DFT results

| Formula | Space group | measured | Functional | Result |
|---|---|---|---|---|
| CaMn₂Cl₆ | #58 | - | r2SCAN+U | maximum atomic magnetic moment μ_max 4.51 μB; saturation magnetisation μ_0M_s 0.00 T; energy of the lowest non-ferromagnetic order relative to the ferromagnetic state -16 meV per magnetic atom |
| LiCeMgAu | #129 | - | r²SCAN | maximum atomic magnetic moment μ_max 1.02 μB; magnitude of the spin polarisation P at the Fermi energy 0.0 % |
| MnRhPtZn | #99 | - | GGA-PBEsol | maximum atomic magnetic moment μ_max 3.46 μB; saturation magnetisation μ_0M_s 0.00 T; magnitude of the spin polarisation P at the Fermi energy 0.0 %; energy of the lowest non-ferromagnetic order relative to the ferromagnetic state -76 meV per magnetic atom |
| K₂Fe₃Se₄ | #72 | KFe1.5Se2 (alloy, 122 phase, rhombus iron vacancy order): ordered moment 2.8 μB (for Fe, neutron diffraction) | r²SCAN | maximum atomic magnetic moment μ_max 3.32 μB; saturation magnetisation μ_0M_s 0.00 T; energy of the lowest non-ferromagnetic order relative to the ferromagnetic state -119 meV per magnetic atom |
| cubic Sc₃In | - | Sc3In (P63/mmc): ordered moment 0.045 μB (for Sc, zero-field magnetization extrapolated to T = 0), saturation moment per atom 0.05 μB | r²SCAN | maximum atomic magnetic moment μ_max 0.48 μB; saturation magnetisation μ_0M_s 0.24 T; magnitude of the spin polarisation P at the Fermi energy 72 %; energy of the lowest non-ferromagnetic order relative to the ferromagnetic state 11 meV per magnetic atom |
| Ni2OF3 | Amm2 | - | HSE | maximum atomic magnetic moment μ_max 1.82 μB; saturation magnetisation μ_0M_s 0.00 T; energy of the lowest non-ferromagnetic order relative to the ferromagnetic state -16 meV per magnetic atom |
| Sr2Co2O5 | Cc | SrCoO2.5 (Ima2): ordered moment 3.12 μB (for Co, give or take 0.13, the larger of two, on the octahedral site, at 10 K, by neutron diffraction, on a powder) | r²SCAN | maximum atomic magnetic moment μ_max 2.69 μB; saturation magnetisation μ_0M_s 0.00 T |
| Fe2Hf5O13 | Cm | - | GGA-PBE | maximum atomic magnetic moment μ_max 3.61 μB; saturation magnetisation μ_0M_s 0.00 T; energy of the lowest non-ferromagnetic order relative to the ferromagnetic state -153 meV per magnetic atom |
| Cs2MnO3 | Cmcm | - | r2SCAN+U | maximum atomic magnetic moment μ_max 2.43 μB; saturation magnetisation μ_0M_s 0.00 T; energy of the lowest non-ferromagnetic order relative to the ferromagnetic state -13 meV per magnetic atom |
| KPdVF₇ | #15 | - | r2SCAN+U | maximum atomic magnetic moment μ_max 1.39 μB; saturation magnetisation μ_0M_s 0.00 T; energy of the lowest non-ferromagnetic order relative to the ferromagnetic state -25.6 meV per magnetic atom |
| TaVCo₂As₂ | #31 | - | r²SCAN | maximum atomic magnetic moment μ_max 1.57 μB; saturation magnetisation μ_0M_s 0.00 T; magnitude of the spin polarisation P at the Fermi energy 0.0 %; energy of the lowest non-ferromagnetic order relative to the ferromagnetic state -12.5 meV per magnetic atom |
| MnO2 | Fd-3m | MnO2 (rutile, P42/mnm): ordered moment 2.34 μB (for Mn, neutron scattering) | r²SCAN | maximum atomic magnetic moment μ_max 2.50 μB; saturation magnetisation μ_0M_s 0.00 T; energy of the lowest non-ferromagnetic order relative to the ferromagnetic state -8 meV per magnetic atom |
| Mn₂Ge₃O₈ | #12 | - | r2SCAN+U | maximum atomic magnetic moment μ_max 4.19 μB; saturation magnetisation μ_0M_s 0.00 T; energy of the lowest non-ferromagnetic order relative to the ferromagnetic state -3 meV per magnetic atom |
| Ta₃MoS₈ | #160 | - | r2SCAN+rVV10 | maximum atomic magnetic moment μ_max 0.23 μB; saturation magnetisation μ_0M_s 0.05 T; magnitude of the spin polarisation P at the Fermi energy 49 %; energy of the lowest non-ferromagnetic order relative to the ferromagnetic state 10.3 meV per magnetic atom |
| V₂Pt | #225 | - | GGA-PBE | maximum atomic magnetic moment μ_max 1.41 μB; saturation magnetisation μ_0M_s 0.00 T; magnitude of the spin polarisation P at the Fermi energy 0.0 %; energy of the lowest non-ferromagnetic order relative to the ferromagnetic state -30 meV per magnetic atom |
| Na2NiMnO4 | Imma | - | r²SCAN | maximum atomic magnetic moment μ_max 2.54 μB; saturation magnetisation μ_0M_s 0.15 T; energy of the lowest non-ferromagnetic order relative to the ferromagnetic state -54.3 meV per magnetic atom |